First-principles data

Cs substituting for Tl (4-fold site) in Tl4ZrS4 [C2/m] (1 in 12) was studied in hybrid DFT (HSE06), where its computed widest band gap in the vicinity of the Fermi level equals 1.951 eV and its computed HOMO-LUMO energy gap ΔE_HL equals 1.951 eV.
petedunnite (CaZnSi2O6) [#15] was studied in hybrid DFT (HSE06), where its computed widest band gap in the vicinity of the Fermi level equals 6.149 eV and its computed HOMO-LUMO energy gap ΔE_HL equals 6.149 eV.
Within DFT (PBEsol), a neutral Cl-site vacancy in a sheet of CoCl3 (32-atom host supercell) is found to have a computed widest band gap in the vicinity of the Fermi level of 0.439 eV and a computed HOMO-LUMO energy gap ΔE_HL of 0.209 eV.
tetragonal Sr5SSe4 [#139] was studied in DSH, where its computed widest band gap in the vicinity of the Fermi level equals 3.840 eV and its computed HOMO-LUMO energy gap ΔE_HL equals 3.840 eV.
Within hybrid DFT (HSE06), Se substituting for Bi (8-fold site) in Ba2ZnBi2 [Cmc21] (1 in 12) is found to have a computed widest band gap in the vicinity of the Fermi level of 0.312 eV and a computed HOMO-LUMO energy gap ΔE_HL of 0.000 eV.
monoclinic HfCl2Br2 [#13] was studied in HSE06+D3(BJ), where its computed widest band gap in the vicinity of the Fermi level equals 4.485 eV and its computed HOMO-LUMO energy gap ΔE_HL equals 4.485 eV.
Within hybrid DFT (HSE06), S substituting for O (site 1 of 4) in Zn2Si3O8 [C2/m] (1 in 24) is found to have a computed widest band gap in the vicinity of the Fermi level of 4.797 eV and a computed HOMO-LUMO energy gap ΔE_HL of 4.797 eV.
Within DFT (r2SCAN), N substituting for O (4-fold site) in Ag2In2GeO6 [C2/m] (1 in 18) is found to have a computed widest band gap in the vicinity of the Fermi level of 1.073 eV and a computed HOMO-LUMO energy gap ΔE_HL of 0.000 eV.
As substituting for Te in NiAs-type MgTe [P63/mmc] (1 in 24) was studied in hybrid DFT (HSE06), where its computed widest band gap in the vicinity of the Fermi level equals 1.453 eV and its computed HOMO-LUMO energy gap ΔE_HL equals 0.000 eV. Experiment gives undoped MgTe (phase not stated) a band gap of 3.6 eV.
Cd3HgTe4 [Amm2] was studied in DD-RSH-CAM, where its computed widest band gap in the vicinity of the Fermi level equals 1.113 eV and its computed HOMO-LUMO energy gap ΔE_HL equals 1.113 eV. As measured, Cd0.75Hg0.25Te (alloy, F-43m) has an optical gap of 1.15 eV (film, electrodeposited as x = 0.72, annealed at 300 C with Hg loss, optical absorption).
Within HSE06+D3(BJ), monoclinic Ge2S3Se [#8] is found to have a computed widest band gap in the vicinity of the Fermi level of 2.546 eV and a computed HOMO-LUMO energy gap ΔE_HL of 2.546 eV.
Within DFT (PBEsol), Ru replacing Mg in ilmenite-type MgGeO3 [#148] (1/8 substitution) (remark: doubtful) is found to have a computed widest band gap in the vicinity of the Fermi level of 2.910 eV. As measured, undoped MgGeO3 (Pbca) has an optical gap of 5.68 eV (polycrystal, 295 K, diffuse reflectance).
Within HSE06+SOC, a neutral Nb-on-Mo antisite defect (site 2 of 2) in a sheet of NbMo2Se6 (27-atom host supercell) is found to have a computed widest band gap in the vicinity of the Fermi level of 0.998 eV, a M_tot per cell of 1.985 Bohr magnetons, a largest atomic spin magnetic moment of 0.378 Bohr magnetons and a maximum absolute local orbital moment of 0.169 Bohr magnetons.
tetragonal ZrO2 was studied in DFT (r2SCAN), where its computed widest band gap in the vicinity of the Fermi level equals 4.598 eV and its computed HOMO-LUMO energy gap ΔE_HL equals 4.598 eV. In the lab, ZrO2 (P42/nmc) shows a band gap of 5.8 eV (tetragonal).
A neutral Se-on-Te antisite defect (next to 1 Mo and 2 W) in orthorhombic WMo3Se4Te4 [#25] (24-atom host supercell) was studied in DD-RSH-CAM, where its computed widest band gap in the vicinity of the Fermi level equals 1.194 eV and its computed HOMO-LUMO energy gap ΔE_HL equals 1.194 eV.
Re replacing Ga in zinc-blende GaAs (1/16 substitution) was studied in GLLB-SC, where its computed widest band gap in the vicinity of the Fermi level equals 0.860 eV and its computed HOMO-LUMO energy gap ΔE_HL equals 0.860 eV. In experiments on undoped GaAs (F-43m), the band gap is 1.42 eV (300 K, bulk).
Within hybrid DFT (HSE06), Pb substituting for Cu in wurtzite-stannite Cu2ZnGeS4 [Pmn21] (1 in 8) (remark: doubtful: a missing or small moment may come from starting with too little spin, or none) is found to have a computed widest band gap in the vicinity of the Fermi level of 1.298 eV and a computed HOMO-LUMO energy gap ΔE_HL of 0.000 eV. As measured, undoped Cu2ZnGeS4 (wurtz-stannite, Pmn21) has a band gap of 2.02 eV (300 K, indirect, average or recommended value).
O replacing N (site 4 of 4) in monoclinic In3AlN4 [#7] (1/16 substitution) was studied in hybrid DFT (HSE06), where its computed widest band gap in the vicinity of the Fermi level equals 1.303 eV and its computed HOMO-LUMO energy gap ΔE_HL equals 0.000 eV.
Within M05-2X, a neutral Te-on-Se antisite defect (6-fold site) in monoclinic Sb6Se2Te7 [#8] (45-atom host supercell) is found to have a computed widest band gap in the vicinity of the Fermi level of 2.532 eV and a computed HOMO-LUMO energy gap ΔE_HL of 2.532 eV.
Within SCAN, α-quartz GeO2 is found to have a computed widest band gap in the vicinity of the Fermi level of 4.139 eV and a computed HOMO-LUMO energy gap ΔE_HL of 4.139 eV. When it is measured, the band gap is 6.6 eV (hexagonal, quartz type).
trigonal MgHgZn4S6 [#156] was studied in hybrid DFT (HSE06), where its computed widest band gap in the vicinity of the Fermi level equals 2.055 eV and its computed HOMO-LUMO energy gap ΔE_HL equals 2.055 eV.
Within hybrid DFT (HSE06), a neutral O self-interstitial in orthorhombic Sr3GeO [#74] (30-atom host supercell) is found to have a computed widest band gap in the vicinity of the Fermi level of 0.861 eV and a computed HOMO-LUMO energy gap ΔE_HL of 0.861 eV.
Within M05, Sr replacing Rb in tetragonal Rb2MnBr4 [#139] (1/8 substitution) is found to have a computed widest band gap in the vicinity of the Fermi level of 4.019 eV, a M_tot per cell of 1 Bohr magnetons and a largest atomic spin magnetic moment of 4.834 Bohr magnetons.
Within hybrid DFT (HSE06), Ag replacing Hf in cotunnite HfO2 (12.5% Ag doping) is found to have a computed widest band gap in the vicinity of the Fermi level of 3.487 eV, a computed HOMO-LUMO energy gap ΔE_HL of 1.554 eV, a M_tot per cell of 1 Bohr magnetons and a largest atomic spin magnetic moment of 0.290 Bohr magnetons. When undoped HfO2 (phase not stated) is measured, the band gap is 5.8 eV.
A neutral O-site vacancy (site 1 of 3) in monoclinic KGaCr2O8 [#12] (36-atom host supercell) was studied in GW (G0W0@r2SCAN) (remark: doubtful), where its computed widest band gap in the vicinity of the Fermi level equals 2.293 eV.
Within B1WC, Sc3VO6 [R-3] (remark: doubtful) is found to have a computed widest band gap in the vicinity of the Fermi level of 2.235 eV.
Within M08-HX, ZnO2 [Pa-3] is found to have a computed widest band gap in the vicinity of the Fermi level of 8.119 eV and a computed HOMO-LUMO energy gap ΔE_HL of 8.119 eV. In the lab, ZnO2 (Pa-3) shows a band gap of 4.6 eV (nanostructure, optical absorption).
Within DFT-LDA, Bi replacing Sb (7-fold site) in orthorhombic RbSb [#19] (1/16 substitution) is found to have a computed widest band gap in the vicinity of the Fermi level of 0.443 eV and a computed HOMO-LUMO energy gap ΔE_HL of 0.443 eV. As measured, undoped RbSb (P212121) has a band gap of 0.88 eV.
chalcopyrite CuInS2 [I-42d] was studied in r2SCAN+rVV10, where its computed widest band gap in the vicinity of the Fermi level equals 0.363 eV and its computed HOMO-LUMO energy gap ΔE_HL equals 0.363 eV. In the lab, it shows a band gap of 1.55 eV (chalcopyrite).
Within DD-RSH-CAM, Al replacing Ga (site 4 of 6) in triclinic Ga2PSb [#1] (1/12 substitution) is found to have a computed widest band gap in the vicinity of the Fermi level of 0.768 eV and a computed HOMO-LUMO energy gap ΔE_HL of 0.768 eV.
Within HISS, P replacing O in anatase (TiO2) (1/20 substitution) is found to have a computed widest band gap in the vicinity of the Fermi level of 2.454 eV, a computed HOMO-LUMO energy gap ΔE_HL of 2.454 eV, a M_tot per cell of 1 Bohr magnetons and a largest atomic spin magnetic moment of 0.498 Bohr magnetons. In experiments on undoped TiO2 (anatase, I41/amd), the band gap is 3.23 eV.
Within HISS, C replacing Si in high-pressure clinoenstatite (MgSiO3) [#15] (12.5% C doping) is found to have a computed widest band gap in the vicinity of the Fermi level of 8.016 eV and a computed HOMO-LUMO energy gap ΔE_HL of 8.016 eV. When undoped MgSiO3 (enstatite, Pbca) is measured, the band gap is 8.8 eV (300 K, normal-incidence specular reflectance).